Measurements on MoCl3 (α, C2/m) find a density of 3.74 g/cm³.
Task: estimate the DFT-r2SCAN result for MoCl3 (molybdenum trichloride) (Pm-3m, No. 221).
Answer: length of lattice vector a 4.775 angstrom, crystallographic density D_x 3.086 g/cm³, nearest-neighbor distance averaged over all atoms 2.387 angstrom, smallest first-neighbour distance of molybdenum 2.387 angstrom and distance from Mo to its farthest first-shell neighbor 2.387 angstrom

Task: estimate the DFT-HSE06 result for YAlO2S (P4mm, No. 99) (-3.6% (001) biaxial strain).
Answer: length of lattice vector a 3.511 angstrom, lattice parameter c 5.601 angstrom, crystallographic density D_x 4.326 g/cm³, nearest-neighbor distance averaged over all atoms 2.012 angstrom, smallest first-neighbour distance of aluminum 1.844 angstrom and distance from Al to its farthest first-shell neighbor 1.844 angstrom

Task: estimate the DFT-r2SCAN result for MgMnSi (P4/nmm).
Answer: length of lattice vector a 3.838 angstrom, lattice parameter c 6.426 angstrom, crystallographic density D_x 3.766 g/cm³ and nearest-neighbor distance averaged over all atoms 2.542 angstrom

Task: estimate the DFT-r2SCAN result for TiAg3 (Fm-3m, No. 225).
Answer: length of lattice vector a 6.473 angstrom, crystallographic density D_x 9.098 g/cm³ and nearest-neighbor distance averaged over all atoms 2.803 angstrom

When unstrained SiSSe (phase not stated) is measured, the density is 2.67 g/cm³ (orthorhombic, shock-synthesised, X-ray density).
Task: estimate the HSE06+D3 result for SiSSe (P21/c, No. 14) (uniaxial [001] strain of -2%).
Answer: length of lattice vector a 6.581 angstrom, unit-cell edge length b 8.024 angstrom, lattice parameter c 6.067 angstrom, crystallographic density D_x 2.971 g/cm³, nearest-neighbor distance averaged over all atoms 2.174 angstrom and smallest first-neighbour distance of sulfur 2.130 angstrom

Q: What does DFT-r2SCAN give for Ti2PtAl3 (Cmmm, No. 65)?
A: The length of lattice vector a is 3.811 angstrom, the unit-cell edge length b is 12.05 angstrom, the lattice parameter c is 4.009 angstrom, the crystallographic density D_x is 6.706 g/cm³ and the nearest-neighbor distance averaged over all atoms is 2.743 angstrom.

When unstrained UCoGa (P-62m) is measured, a = 6.693 Å (295 K). When unstrained UCoGa (P-62m) is measured, the density is 11.96 g/cm³ (300 K).
Q: What does DFT-PBEsol give for UCoGa (P-62m, No. 189) (+1.6% (0001) biaxial strain)?
A: The length of lattice vector a is 6.535 angstrom, the lattice parameter c is 3.892 angstrom, the crystallographic density D_x is 12.69 g/cm³, the nearest-neighbor distance averaged over all atoms is 2.591 angstrom, the smallest first-neighbour distance of uranium is 2.755 angstrom and the distance from U to its farthest first-shell neighbor is 3.379 angstrom.

Q: What does DFT-PBEsol give for Zr2TiBi (Cmcm, No. 63) (uniaxial [001] strain of -2.25%)?
A: The length of lattice vector a is 3.988 angstrom, the unit-cell edge length b is 20.12 angstrom, the lattice parameter c is 4.331 angstrom, the crystallographic density D_x is 8.399 g/cm³, the nearest-neighbor distance averaged over all atoms is 2.886 angstrom and the smallest first-neighbour distance of zirconium is 2.952 angstrom.

Q: What does DFT-r2SCAN give for La4Pd3Rh (Cm) (Cm order)?
A: The length of lattice vector a is 7.932 angstrom, the unit-cell edge length b is 9.209 angstrom, the lattice parameter c is 5.862 angstrom, the crystallographic density D_x is 8.101 g/cm³ and the nearest-neighbor distance averaged over all atoms is 2.964 angstrom.

Task: estimate the DFT-r2SCAN result for Sc4ZrAg5 (P4/mmm).
Answer: length of lattice vector a 3.401 angstrom, lattice parameter c 17.25 angstrom, crystallographic density D_x 6.744 g/cm³ and nearest-neighbor distance averaged over all atoms 2.950 angstrom

Task: estimate the HSE06+D3 result for N (Immm) (at 1.5 GPa) (remark: doubtful: two programs disagree under rev-vdW-DF2).
Answer: length of lattice vector a 3.420 angstrom, unit-cell edge length b 4.415 angstrom, lattice parameter c 4.619 angstrom and volume change -18.05 %

Q: What does DFT-r2SCAN give for BaPbTi2O6 (Amm2)?
A: The length of lattice vector a is 3.934 angstrom, the unit-cell edge length b is 7.890 angstrom, the crystallographic density D_x is 6.896 g/cm³ and the nearest-neighbor distance averaged over all atoms is 2.040 angstrom.

Q: What does DFT-r2SCAN give for SrCaZn2Cl8 (I-4)?
A: The length of lattice vector a is 6.428 angstrom, the lattice parameter c is 14.17 angstrom, the crystallographic density D_x is 3.074 g/cm³ and the nearest-neighbor distance averaged over all atoms is 2.390 angstrom.

Q: What does HSE06+D3 give for GeH3Cl (Cmc21) (at 1 GPa)?
A: The length of lattice vector a is 6.905 angstrom, the unit-cell edge length b is 5.386 angstrom, the lattice parameter c is 8.129 angstrom, the crystallographic density D_x is 2.441 g/cm³, the nearest-neighbor distance averaged over all atoms is 1.650 angstrom and the smallest first-neighbour distance of germanium is 1.512 angstrom.

Task: estimate the DFT-r2SCAN result for Mn2Co4AlGe (P4/mmm, No. 123) (uniaxial [001] strain of -1.5%).
Answer: length of lattice vector a 4.031 angstrom, lattice parameter c 5.590 angstrom, crystallographic density D_x 8.138 g/cm³, nearest-neighbor distance averaged over all atoms 2.449 angstrom, smallest first-neighbour distance of germanium 2.446 angstrom and distance from Ge to its farthest first-shell neighbor 2.446 angstrom

Q: What does r²SCAN+rVV10 give for Ge3Sc2Se3Te3 (R3m, No. 160) (4 GPa)?
A: The length of lattice vector a is 3.873 angstrom, the lattice parameter c is 60.74 angstrom, the crystallographic density D_x is 5.854 g/cm³, the nearest-neighbor distance averaged over all atoms is 2.685 angstrom, the smallest first-neighbour distance of scandium is 2.634 angstrom and the distance from Sc to its farthest first-shell neighbor is 2.916 angstrom.

Task: estimate the r²SCAN+rVV10 result for Pb5GeO8 (P-1, No. 2).
Answer: length of lattice vector a 5.229 angstrom, unit-cell edge length b 5.457 angstrom, lattice parameter c 8.023 angstrom, crystallographic density D_x 9.212 g/cm³, nearest-neighbor distance averaged over all atoms 2.043 angstrom and smallest first-neighbour distance of lead 2.123 angstrom

As measured, unstrained YCoGa5 (HoCoGa5 type, P4/mmm) has a = 4.218, c = 6.805 Å.
Q: What does DFT-r2SCAN give for YCoGa5 (P4/mmm, No. 123) (+1.5% (001) biaxial strain)?
A: The length of lattice vector a is 4.246 angstrom, the lattice parameter c is 6.700 angstrom, the crystallographic density D_x is 6.825 g/cm³, the nearest-neighbor distance averaged over all atoms is 2.615 angstrom, the smallest first-neighbour distance of yttrium is 2.978 angstrom and the distance from Y to its farthest first-shell neighbor is 3.003 angstrom.

Q: What does DFT-HSE06 give for Na2IrF6 (sodium hexafluoroiridate(IV)) (P-31m, No. 162)?
A: The length of lattice vector a is 5.479 angstrom, the lattice parameter c is 4.691 angstrom, the crystallographic density D_x is 4.795 g/cm³, the nearest-neighbor distance averaged over all atoms is 2.022 angstrom, the smallest first-neighbour distance of fluorine is 1.938 angstrom and the distance from F to its farthest first-shell neighbor is 1.938 angstrom.

As measured, H4CoO2Br2 (C2/m) has a density of 3.388 g/cm³ (single crystal, 298 K, X-ray density, X-ray Weissenberg).
Q: What does DFT-PBEsol give for H4CoO2Br2 (C2/m, No. 12) (remark: doubtful: the cells may differ in a second way, such as a distortion that only some of them made, so their differences needn't come from the stated change)?
A: The length of lattice vector a is 8.981 angstrom, the unit-cell edge length b is 8.315 angstrom, the lattice parameter c is 3.714 angstrom, the crystallographic density D_x is 3.291 g/cm³ and the conventional unit-cell parameter β is 112.0 °.

Task: estimate the DFT-HSE06 result for CaZrTi2O7 (C2).
Answer: length of lattice vector a 6.681 angstrom, unit-cell edge length b 9.135 angstrom, lattice parameter c 5.157 angstrom, crystallographic density D_x 3.643 g/cm³, nearest-neighbor distance averaged over all atoms 1.881 angstrom and conventional unit-cell parameter β 100.9 °

Task: estimate the DFT-r2SCAN result for Li4Co7O16 (P21).
Answer: length of lattice vector a 7.960 angstrom, unit-cell edge length b 8.038 angstrom, lattice parameter c 8.024 angstrom, crystallographic density D_x 4.504 g/cm³, nearest-neighbor distance averaged over all atoms 1.828 angstrom and conventional unit-cell parameter β 90.35 °

Task: estimate the r²SCAN+rVV10 result for PtTaNbTe6 (Cm, No. 8) (+1.5% (001) biaxial strain).
Answer: length of lattice vector a 13.93 angstrom, unit-cell edge length b 3.640 angstrom, lattice parameter c 11.28 angstrom, crystallographic density D_x 8.113 g/cm³, nearest-neighbor distance averaged over all atoms 2.716 angstrom and smallest first-neighbour distance of tellurium 2.616 angstrom

When InBi (P4/nmm) is measured, a = 5 Å (tetragonal PbO (B10) type, X-ray diffraction).
Q: What does DFT-r2SCAN give for InBi (indium bismuthide) (P4/nmm, No. 129)?
A: The length of lattice vector a is 4.873 angstrom, the lattice parameter c is 5.311 angstrom, the crystallographic density D_x is 8.527 g/cm³, the nearest-neighbor distance averaged over all atoms is 3.088 angstrom, the smallest first-neighbour distance of bismuth is 3.088 angstrom and the distance from Bi to its farthest first-shell neighbor is 3.088 angstrom.

Q: What does HSE06+D3 give for Ge2H4O2SSe (Pc, No. 7) (1 GPa)?
A: The length of lattice vector a is 5.563 angstrom, the unit-cell edge length b is 6.193 angstrom, the lattice parameter c is 8.610 angstrom, the crystallographic density D_x is 3.451 g/cm³, the nearest-neighbor distance averaged over all atoms is 1.605 angstrom and the smallest first-neighbour distance of hydrogen is 1.507 angstrom.

In experiments on C18H18Br2N2O2 (P-1), a = 4.946, b = 8.66, c = 10.729 Å (single crystal, 296 K, single-crystal X-ray diffraction, on the paper's own axes).
Q: What does r²SCAN+D3(BJ) give for C18H18Br2N2O2 (P-1, No. 2) (2 GPa)?
A: The length of lattice vector a is 4.858 angstrom, the unit-cell edge length b is 8.168 angstrom, the lattice parameter c is 9.825 angstrom, the crystallographic density D_x is 2.003 g/cm³, the nearest-neighbor distance averaged over all atoms is 1.160 angstrom and the smallest first-neighbour distance of bromine is 1.896 angstrom.

As measured, KNbO3 (E2_1 (perovskite type), Pm-3m) at ambient pressure has a = 4.02 Å. As measured, KNbO3 (cubic perovskite, Pm-3m) at ambient pressure has a density of 4.634 g/cm³ (calculated from crystal structure).
Task: estimate the DFT-HSE06 result for KNbO3 (Pm-3m) (at 16 GPa).
Answer: length of lattice vector a 3.892 angstrom, crystallographic density D_x 5.071 g/cm³, nearest-neighbor distance averaged over all atoms 2.107 angstrom, smallest first-neighbour distance of potassium 2.752 angstrom, distance from K to its farthest first-shell neighbor 2.752 angstrom and volume change -6.596 %

Q: What does DFT-HSE06 give for ordered AlP0.4As0.6 (I-4m2, No. 119) (1 GPa)?
A: The length of lattice vector a is 3.940 angstrom, the lattice parameter c is 27.83 angstrom, the crystallographic density D_x is 3.240 g/cm³, the nearest-neighbor distance averaged over all atoms is 2.407 angstrom, the smallest first-neighbour distance of aluminum is 2.378 angstrom and the distance from Al to its farthest first-shell neighbor is 2.436 angstrom.

Q: What does DFT-r2SCAN give for Pd4CuAgSn2 (P4/nmm, No. 129)?
A: The length of lattice vector a is 4.453 angstrom, the lattice parameter c is 13.00 angstrom, the crystallographic density D_x is 10.75 g/cm³, the nearest-neighbor distance averaged over all atoms is 2.738 angstrom, the smallest first-neighbour distance of palladium is 2.699 angstrom and the distance from Pd to its farthest first-shell neighbor is 3.403 angstrom.

Q: What does DFT-r2SCAN give for Sr2FeTaO6 (P4/mmm, No. 123) (+1% (001) biaxial strain)?
A: The length of lattice vector a is 4.001 angstrom, the lattice parameter c is 8.040 angstrom, the crystallographic density D_x is 6.555 g/cm³, the nearest-neighbor distance averaged over all atoms is 2.117 angstrom, the smallest first-neighbour distance of oxygen is 1.949 angstrom and the distance from O to its farthest first-shell neighbor is 2.072 angstrom.

In experiments on HgS (trigonal, red, P3121), the density is 8.1 g/cm³ (293 K).
Task: estimate the DFT-PBEsol result for HgS (mercuric sulfide) (R3m, No. 160).
Answer: length of lattice vector a 4.165 angstrom, lattice parameter c 61.19 angstrom, crystallographic density D_x 7.565 g/cm³ and nearest-neighbor distance averaged over all atoms 2.549 angstrom

Q: What does DFT-r2SCAN give for MgTlO6Br (P312, No. 149)?
A: The length of lattice vector a is 5.071 angstrom and the lattice parameter c is 4.667 angstrom.